1. Cs8Na4La4H8OF14 (No. 25): r2SCAN0 enthalpy of formation -2.41 eV per atom
2. BaAl2O(BO3)2 (No. 155): HSE06 computed lowest direct bandgap 6.43 eV, computed band gap in the presence of spin-orbit coupling 6.38 eV; vs expt.: optical gap 6.19 eV
3. NbCu4Si2 (No. 136): r²SCAN magnetic moment 0.00 μB per atom
4. LiTlAgInS4 (No. 82), neutral Ag vacancy defect: r2SCAN+rVV10 total magnetic moment difference (cell with one vacancy minus perfect cell) 0.00 Bohr magnetons
5. Mo6AlSi (Pm-3): r²SCAN volume 14.8 Å^3/atom
6. BaSrRu4As4 (P4/mmm): r²SCAN density 7.46 g/cm3, energy above the convex hull of competing phases 1 meV/atom, cohesive energy 4.84 eV per atom, total DOS at the Fermi energy 0.33 per eV per atom
7. Zn2NiRe2TeO14 (No. 163): HSEsol computed band gap in the presence of spin-orbit coupling 2.97 eV, density 5.95 g/cm3, energy above the convex hull of competing phases 77 meV/atom
8. SrSmSbS4 (No. 62): r2SCAN+rVV10 density 4.81 g/cm3, energy above the convex hull of competing phases -7 meV/atom
9. Mg3Pt6HgGa2 (No. 139): PBEsol computed band gap 0.00 eV
10. ordered Ga0.5Al1.5O3 (No. 146): r²SCAN density 4.67 g/cm3, energy above the convex hull of competing phases 10 meV/atom, cohesive energy 6.06 eV per atom
11. Li3Ca2AlAs2Se2 (No. 10): r2SCAN+rVV10 enthalpy of formation -1.41 eV per atom
12. CsSnTe2 (No. 140): r2SCAN+rVV10 lowest optical phonon frequency at Γ -59 1/cm, highest Γ-point phonon frequency without LO–TO splitting 161 1/cm